[rVV10] VOCl (space group Pmmn): V/N = 16.4 Å³/atom; vs experiment: volume = 16.44 Å³/atom (diffraction)
[GFN1-xTB (tight binding)] trigonal Al2PAs (space group P3m1, #156): V/N = 21.4 Å³/atom
[MACE-MPA-0 (machine-learned potential)] Y3Ga2Al3N8 (space group Pm): V/N = 13.5 Å³/atom
[ADP (force field)] Ni (space group Fm-3m): V/N = 10.9 Å³/atom; vs experiment: volume = 10.94 Å³/atom (293 K, diffraction)
[PET-MAD-S 1.6 (machine-learned potential)] HfTiO4 (space group P-4m2), at 12 GPa: V/N = 9.9 Å³/atom
[DFT (LDA)] tetragonal Na2Pb2Cl3I3 (space group P-4m2, #115): V/N = 38.5 Å³/atom
[DFT (LDA)] bcc Fe: V/N = 10.5 Å³/atom; vs experiment: volume = 11.64 Å³/atom (10 K, diffraction)
[DFT (LDA)] tetragonal Al5P3As2 (space group I-4m2, #119): V/N = 20.9 Å³/atom
[DFT-PBE] orthorhombic Ti2SeS (space group Imm2, #44): V/N = 16.1 Å³/atom
[MACE-MPA-0 (machine-learned potential)] orthorhombic LuYGa2O6 (space group Imm2, #44): V/N = 11.3 Å³/atom
[DFT-PBEsol] cubic InCoO3 (space group Pm-3m, #221): V/N = 10.1 Å³/atom
[PBE+D3(BJ)] skippenite (Bi2Se2Te) (space group R-3m): V/N = 29.8 Å³/atom; vs experiment: volume = 29.43 Å³/atom (diffraction)
[DFT (LDA)] cubic GaRu2Al (space group Fm-3m, #225): V/N = 13.1 Å³/atom
[DFT-PBE] tetragonal Mg2SO (space group P4/mmm, #123), ε_biax = +0.5% in the (001) plane: V/N = 14.2 Å³/atom
[rev-vdW-DF2] hexagonal TaWSe4 (space group P-6m2, #187), ε_biax = +3% in the (0001) plane: V/N = 22.4 Å³/atom
[DFT-PBE] trigonal Sn2Ge5C (space group P3m1, #156): V/N = 24.0 Å³/atom
[DFT (LDA)] 1T-TaTe2 (space group P-3m1, #164): V/N = 25.5 Å³/atom; vs experiment: TaTe2 (C2/m): volume = 26.32 Å³/atom (diffraction)
[DFT-PBEsol] hexagonal LaRu3Pb2 (space group P6/mmm, #191), at 3 gigapascals: V/N = 20.1 Å³/atom
[MACE-MPA-0 (machine-learned potential)] NiTi2 (space group Fm-3m): V/N = 16.2 Å³/atom; vs experiment: NiTi2 (Fd-3m): volume = 14.94 Å³/atom (diffraction)
[PET-OMAD-S (machine-learned potential)] trigonal Ca2NH (space group P-3m1, #164): V/N = 15.7 Å³/atom; vs experiment: Ca2NH (Fd-3m): volume = 16.28 Å³/atom (293 K, diffraction)
[PET-OMat-S (machine-learned potential)] tetragonal KGdIr2S6 (space group P4/mmm, #123): V/N = 20.4 Å³/atom
[DFT-PBEsol] Zr5VN6 (space group C2/m): V/N = 11.4 Å³/atom
[DFT (LDA)] Ga4TeSeS2 (space group P3m1), +1% biaxial strain in the (0001) plane: V/N = 23.7 Å³/atom
[DFT-PBEsol] monoclinic V2CrTa3C6 (space group C2/m, #12), ε_biax = +0.8% in the (100) plane: V/N = 10.0 Å³/atom